1. tetragonal SrCu2SiS4 [P-42c]: evGW0@r2SCAN calculated band gap 1.8 eV [experimental value: SrCu2SiS4 (trigonal): band gap 3.04 eV]
2. tetragonal Ce2ZnNiN [P4/mmm]: MACE-MPA-0 (machine-learned potential) ΔHf -0.4 eV per atom
3. Ba2Cu2AsSbF2 [P4mm], +1.2% biaxial strain in the (001) plane: PET-MAD-S 1.6 (machine-learned potential) atomic volume 22 Å³ per atom
4. Sc5GeSeS4 [C2/m], +3.6% biaxial strain in the (010) plane: PBEsol atomic volume 21 Å³ per atom
5. LiTiRhPb [F-43m], on the lattice of LiZrRhPb: PBEsol Poisson's ratio (Voigt–Reuss–Hill average) 0.335, longitudinal acoustic velocity (polycrystalline average) 3.847 km s⁻¹, vt (polycrystal) 1.917 km s⁻¹, Debye temperature from elastic constants 248.8 K
6. tetragonal AgAlGeO4 [I-4]: PBEsol me* 0.61 mₑ
7. tetragonal CuPS3 [P4_2/mnm]: GAM (remark: doubtful: the result may have an error that comes from the set-up or the analysis) me* 2.12 mₑ
8. Sr4ZnCdSn4O2S12 [P-4], on the lattice of Sr4ZnCdGe4O2S12: r2SCAN+rVV10 me* 0.27 mₑ
9. monoclinic NOFCl2 [P2_1/c]: r2SCAN+D3(BJ) calculated band gap 2.2 eV
10. rhombohedral PtCo3Ni [R3m], -1.5% uniaxial strain along [010]: HSEsol atomic volume 12 Å³ per atom
11. monoclinic Ge4SeTe3 [Pm], +0.8% uniaxial strain along [100]: rev-vdW-DF2 (remark: doubtful: the gap is so narrow that the bands may be inverted) hole effective mass (harmonic mean over directions) 0.105 mₑ
12. Ti3AlN2 [P63/mmc]: SevenNet-l3i5 (machine-learned potential) bulk modulus B0 194 GPa
13. monoclinic ZnAl2SnN4 [Pm], Pm order with 62% unlike pairs: r2SCAN+D3(BJ) atomic volume 12 Å³ per atom
14. tetragonal AlNb4Mo5 [P4/mmm]: r2SCAN atomic volume 16 Å³ per atom
15. rhombohedral MgCu4P2 [R-3m], +2% uniaxial strain along [11-20]: HSE06 calculated band gap 0.0 eV
16. orthorhombic NbWRuCo5 [Pmm2]: PBEsol atomic volume 12 Å³ per atom
17. tetragonal Sc4TiCd5 [P4/mmm]: PBEsol ΔHf -0.2 eV per atom
18. monoclinic Au8InSn2 [C2/m]: LDA calculated band gap 0.0 eV
19. monoclinic CsGaSe3 [Cc], +1.5% shear strain between [100] and [010]: r2SCAN calculated min. direct gap 2.175 eV [experimental value: CsGaSe3 (P21/c): optical gap 2.17 eV (at an unstated temperature, by diffuse reflectance, on a powder)]
20. tetragonal CaMnSb2 [P4/nmm], +3% biaxial strain in the (001) plane: HSE06 max. atomic spin moment ms 4.311 Bohr magnetons
21. MnZn13 [C2/m]: MACE-MPA-0 (machine-learned potential) atomic volume 15 Å³ per atom
22. marcasite-type nickel diselenide [Pnnm]: PBEsol DOS within ~0.2 eV of EF 0.591 states/eV per atom, modulus of rigidity (Hill average) 36.00 GPa, VRH Young's modulus 97.36 GPa, Poisson's ratio (Voigt–Reuss–Hill average) 0.352, longitudinal acoustic velocity (polycrystalline average) 4.766 km s⁻¹, vt (polycrystal) 2.276 km s⁻¹
23. tetragonal FeRh2Al [P4/mmm], on the lattice of FeRh2In: r2SCAN+rVV10 DOS within ~0.2 eV of EF 0.518 states/eV per atom, mean Fermi speed 3.636 10⁵ m/s, spin polarisation near the Fermi level -38.40 %, max. atomic spin moment ms 3.487 Bohr magnetons
24. Ce2CuO4 [I4/mmm]: MACE-MPA-0 (machine-learned potential) (remark: without LO-TO splitting) highest Γ-point phonon frequency 491 1/cm
25. Ga5Al3Te3Se5 [P3m1]: rev-vdW-DF2 hole effective mass (harmonic mean over directions) 0.296 mₑ
26. silicon-III, +2.4% uniaxial strain along [001]: MS0 strain energy per atom 6.101 meV per atom, uniaxial stress σ (positive in tension) 4.562 GPa
27. monoclinic Sn8S4SeTe3 [C2/m]: PBEsol atomic volume 27 Å³ per atom
28. SrLa2SnO6 [R-3]: PBEsol atomic volume 16 Å³ per atom
29. monoclinic Ta2CoAl4 [Cm]: HSE06 calculated band gap 0.0 eV
30. NaHg [R-3m], at 4 GPa: r2SCAN calculated density 8.107 g/cm^3, avg. NN distance rNN 3.054 Å, minimum distance from Hg to any other atom 3.054 Å
31. tetragonal GdSc2ZnN [P4/mmm], at 7.5 GPa: PBEsol+SOC DOS within ~0.2 eV of EF 0.747 states/eV per atom, max. atomic spin moment ms 6.818 Bohr magnetons, largest orbital moment magnitude on any atom 0.013 Bohr magnetons
32. monoclinic HfSnGe2O8 [C2/m]: PBEsol frequency of the lowest Γ-point optical mode (negative values denote imaginary frequencies) 90.12 1/cm, one-third of the trace of the high-frequency dielectric tensor 4.607, orientationally averaged refractive index in the long-wavelength limit 2.147